| crystal | symmetry | case | method | remark | result | lab value |
|---|---|---|---|---|---|---|
| In₃Sc₃Y₂N₈ | No. 35 | - | HSE06 | - | theoretical maximum bandgap in the neighbourhood of the Fermi energy 2.421 eV; theoretical highest occupied to lowest unoccupied eigenvalue gap 2.421 eV | - |
| ordered InAs₀.₇₅Sb₀.₂₅ | No. 25 | S on the As site (site 2 of 2), site fraction 1/12 | vdW-DF3-opt2 | doubtful: it includes the strain energy of another functional's geometry | substitutional energy -0.54 eV | - |
| BaIn2Te4 | P4/nbm | neutral In vacancy (site 1 of 2), 28-atom cell | GGA-PBEsol | doubtful: the moment doesn't fit the electron count, so bands are partly filled on this k-mesh | theoretical highest occupied to lowest unoccupied eigenvalue gap 0.000 eV | - |
| MgHgSe2 | Cm | (010) surface, 10.7 Å film | GGA-PBEsol | - | VBM depth below vacuum 5.76 eV | - |
| Sc3Ru2Co | C2/m | Fe substituting for Ru, 1 in 8 | optPBE-vdW | doubtful: it includes the strain energy of another functional's geometry | substitutional energy 1.08 eV | - |
| Ge4Si11C | Cm | neutral Si vacancy (site 7 of 11), 32-atom cell, from the pure elements | LDA | doubtful: it includes the strain energy of another functional's geometry | E_form 2.96 eV | - |
| VHf₃C₄ | No. 221 | - | LDA | - | N(E) within ~0.4 eV of E_F 0.371 states/eV per atom | - |
| MnAgLi₂Cl₆ | No. 1 | - | r²SCAN+rVV10 | - | largest local spin magnetic moment μ_spin 3.881 μ_B | - |
| Cu₉Pd₂Pt | No. 123 | neutral vacancy on the Pt sublattice, supercell of 48 atoms | HSE06 | - | N(E) within ~0.4 eV of E_F 0.243 states/eV per atom | - |
| ordered Hg₀.₄Zn₀.₆S | No. 8 | - | HSE06 | - | theoretical E_gap 1.66 eV | - |
| Ti₃Ta₂Zr₃Si₈ | No. 6 | neutral vacancy on the Ti sublattice (site 1 of 3), 32-atom supercell, elemental reference states | GGA-PBEsol | - | E_form 2.70 eV | - |
| Mn₂HfP₂ | No. 139 | - | PBEsol+DMFT | - | maximum PM-phase persistent d-shell moment 0.287 μ_B; maximum instantaneous local moment of a d shell 1.832 μ_B; quasiparticle mass renormalisation 1.329 | - |
| Sr2MgAg | Fm-3m | La substituting for Sr, 1 in 16 | WC | - | N(E) within ~0.4 eV of E_F 0.821 states/eV per atom | - |
| ScPdSi | P-6m2 | (11-20) surface, 6.3 Å film | r²SCAN+SOC | doubtful: the cells may differ in a second way, such as a distortion that only some of them made, so their differences needn't come from the stated change | E_vac − E_F 4.17 eV | - |
| γ-manganese dioxide(001) surface | No. 12 | 10.5 Å thick layer | HISS | not the ground state | theoretical E_gap 2.33 eV | bulk MnO2 (P42/mnm): band gap = 0.26 eV (powder) |
| ordered In₀.₃₇₅Ga₀.₆₂₅As | No. 160 | neutral vacancy on the As sublattice (site 3 of 8), supercell of 48 atoms | HSE06 | - | theoretical highest occupied to lowest unoccupied eigenvalue gap 0.000 eV | - |
| Al₂NbTaF₁₀ | No. 12 | - | mBEEF | doubtful: the cells may differ in a second way, such as a distortion that only some of them made, so their differences needn't come from the stated change | N(E) within ~0.4 eV of E_F 0.778 states/eV per atom | - |
| AgLaMgSi₂(100) surface | No. 119 | 6.4 Å thick layer | HSE06 | doubtful: it includes the strain energy of another functional's geometry | surface energy 1.27 J m⁻² | - |
| Mo₆W₃Nb(010) surface | No. 11 | 8.9 Å thick layer | rev-vdW-DF2 | doubtful: it includes the strain energy of another functional's geometry | surface energy 3.27 J m⁻² | - |
| Ba3SrMg8 | P3m1 | Ca substituting for Ba (next to 3 Ba, 12 Mg and 1 Sr), 1 in 9 | GGA-PBEsol | - | substitutional energy 0.02 eV | - |
| omega-phase titanium | - | Sc substitutional (14-fold site), site fraction 1/36 | r²SCAN | - | substitutional energy 0.26 eV | - |
| CoCrP(001) surface | No. 62 | 13.1 Å thick layer | r²SCAN | doubtful | net spin moment 1.00 μB/atom | - |
| SnAl₅CaBa₄ | No. 187 | Bi on the Sn site, site fraction 1/4 | r²SCAN | - | N(E) within ~0.4 eV of E_F 0.290 states/eV per atom | - |
| HgK₂SiTe₄ | No. 121 | In on the Hg site, site fraction 1/4 | r²SCAN | - | substitutional energy -0.14 eV | - |